Simulation summary

C₁₀H₆Ga₂F₄N₄ [C2/m, #12] (uniaxial strain ∥ [001]: +3%) was studied in mTASK, where its theoretical direct gap Eg,dir equals 4.998 eV.
Pt₂LaSrP₂ [P-3m1, #164] was studied in PET-OMat-S (machine-learned potential), where its single-crystal elastic constant C44 equals 32.26 GPa, its Poisson's ratio (Voigt–Reuss–Hill average) equals 0.330, its polycrystalline P-wave velocity equals 4.035 km/s, its polycrystalline shear wave velocity equals 2.033 km/s and its Debye temperature from elastic wave velocities equals 242.7 K.
Within HSE06, GeZrO₃ [P4mm, #99] is found to have a theoretical direct gap Eg,dir of 3.515 eV and a median optical excitation energy of 7.975 eV.
anatase titanium dioxide [I4₁/amd, #141] (under biaxial strain of -2% in the (001) plane) was studied in PBEsol (remark: without LO-TO splitting), where its highest optical phonon frequency at Γ equals 668 cm^-1. When unstrained TiO2 (anatase, I41/amd) is measured, the highest zone-centre phonon is 639 cm⁻¹ (powder, Raman).
AlGaNSb [Pm, #6] was studied in r2SCAN, where its volume equals 18.3 A^3/atom.
Within HSE06, Cd₂CuSrF₈ [Cmmm, #65] is found to have a net spin moment of 0.08 μB/atom.
KRbSe₅ [Cm, #8] was studied in r2SCAN, where its volume equals 30.5 A^3/atom.
Within PBEsol, Ni₂Sr₂As₂N [C2/m, #12] (remark: without LO-TO splitting) is found to have a highest optical phonon frequency at Γ of 763 cm^-1.